Calculated properties

NbScSi4 [F222]
functional: PET-OMAD-S (machine-learned potential)
heat of formation: -0.56 eV atom⁻¹

alpha-BeCl2 [Ibam], -2% biaxial strain in the (100) plane
functional: MACE-MPA-0+D3(BJ) (machine-learned potential)
remark: without LO-TO splitting
maximum zone-center phonon frequency (no LO-TO splitting): 670 cm⁻¹

rock-salt hafnium carbide [Fm-3m]
functional: PBEsol
polycrystalline Poisson's ratio ν (Hill average): 0.196
longitudinal sound velocity v_l (polycrystalline): 6.304 km s⁻¹
transverse acoustic velocity v_T in polycrystalline form: 3.875 km s⁻¹
θ_D from the mean sound velocity: 552.9 K
lab value: Poisson's ratio 0.17 (298 K), Debye temperature 461 K (NaCl type, 298 K, diffraction, X-ray Debye-Waller factors)

ordered In0.4Ga0.4Al0.2As [C2]
functional: MACE-MPA-0 (machine-learned potential)
atomic volume: 26.0 Å3/atom

cubic perovskite CaTlF3
functional: TASK
calculated VBM–CBM gap: 6.65 eV

ordered Cd0.25Mg0.75O [P3m1]
functional: PBE
density ρ: 3.885 g/cm^3
⟨d_NN⟩: 2.011 Å
cell parameter a: 3.365 Å
unit-cell parameter c: 10.87 Å
avg. NN distance at the Mg site (4 neighbors): 2.013 Å

NbO2, sheet, -1.6% uniaxial strain along a shortest lattice vector
functional: PBEsol
remark: without LO-TO splitting
maximum zone-center phonon frequency (no LO-TO splitting): 698 cm⁻¹

Sc2GaIn2Sb5 [Imm2]
functional: PBE
calculated direct gap E_g,dir: 0.575 eV

Ba2PTaO6 [P4/mmm]
functional: AM05
density of states within about 0.2 eV of the Fermi energy: 0.046 states/eV per atom

Ba2ZrPbO6 [P4/mmm]
functional: PBEsol
electron band mass: 0.20 mₑ

Ge3Si3N8 [P-6], -3% biaxial strain in the (0001) plane
functional: PBEsol
strain component in the direction normal to (0001): 1.465 %

NaFeF3 (sodium iron trifluoride) [Cmcm]
functional: PBE
maximum first-shell bond length around sodium: 2.616 Å

B2NAs [Pm]
functional: optB88-vdW
calculated VBM–CBM gap: 0.00 eV

Ga4AlAs5 [Imm2], +2.25% uniaxial strain along [010]
functional: GFN1-xTB (tight binding)
atomic volume: 23.8 Å3/atom

Al2PAs [R3m], +2% biaxial strain in the (0001) plane, other dimensions held
functional: PBEsol
⟨d_NN⟩: 2.419 Å
smallest first-neighbour distance of aluminum: 2.387 Å
maximum first-shell bond length around aluminum: 2.475 Å

SnHfO4 [R-3m]
functional: vdW-DF-cx
remark: doubtful: it includes the strain energy of another functional's geometry
heat of formation: -2.68 eV atom⁻¹

Sb2Te3 (antimony telluride) [R-3m]
functional: optB88-vdW
remark: without LO-TO splitting
maximum zone-center phonon frequency (no LO-TO splitting): 161 cm⁻¹
lab value: highest zone-centre phonon 165 cm⁻¹ (rhombohedral, Raman spectroscopy)

Rb2CuBiF6 [P4/mmm]
functional: PET-MAD-S 1.6 (machine-learned potential)
remark: without LO-TO splitting
maximum zone-center phonon frequency (no LO-TO splitting): 380 cm⁻¹

InAlSiGeO7 [P1], lattice parameters set to ScInSiGeO7 values
functional: B3LYP
calculated direct gap E_g,dir: 4.196 eV

ordered MgSn0.5Ge0.5O3 [R3]
functional: PBE
remark: doubtful
hole effective mass m_h* harmonically averaged over directions: 1.958 mₑ

ordered W0.5Mo0.5O3 [Cmm2], +1% uniaxial deformation along [010]
functional: PBE
atomic volume: 14.5 Å3/atom

Li2InAs [P63/mmc], at 2 GPa
functional: PBEsol
atomic volume: 20.4 Å3/atom

ZnNdSbO [P4/nmm], (001) in-plane biaxial strain of +1.5%
functional: LDA
magnetic moment: 0.77 μB/atom

ordered Sn0.25Si0.25Ge0.5 [P-4m2], +3.6% uniaxial deformation along [001], cell otherwise fixed
functional: PBE
remark: without LO-TO splitting
maximum zone-center phonon frequency (no LO-TO splitting): 342 cm⁻¹

MoW2O6, two-dimensional crystal
functional: PBE
electron affinity (EA): 5.17 eV

Ga3AlAs4 [Pmm2], +2% biaxial strain in the (100) plane, other dimensions held
functional: MS2
electron band mass: 0.06 mₑ

alpha-quartz silica
functional: PBEsol
density ρ: 2.578 g/cm^3
⟨d_NN⟩: 1.621 Å
cell parameter a: 4.958 Å
unit-cell parameter c: 5.453 Å
minimum distance from Si to any other atom: 1.621 Å
lab value: density 2.65 g/cm³ (α-quartz (low quartz)), a = 4.9, c = 5.397 Å (α-quartz, single crystal)

Ge2Si2C [R3m], -2% biaxial strain in the (0001) plane
functional: MACE-MPA-0 (machine-learned potential)
atomic volume: 16.8 Å3/atom

GaAsP2, two-dimensional crystal, -0.75% uniaxial strain along the shortest lattice vector
functional: HSE06@PBE
remark: doubtful
ionization energy: 5.92 eV

dyscrasite (Ag3Sb) [Pmm2], +2% biaxial strain parallel to (100), zero out-of-plane strain
functional: r2SCAN
⟨d_NN⟩: 2.956 Å
smallest first-neighbour distance of silver: 2.935 Å
maximum first-shell bond length around silver: 3.283 Å

ordered GaP0.8As0.2 [R3m]
functional: GFN1-xTB (tight binding)
lowest q = 0 optical phonon frequency ν_opt (minus sign if imaginary): 44.92 cm⁻¹

WTaC2 [Pmm2]
functional: r2SCAN
heat of formation: -0.23 eV atom⁻¹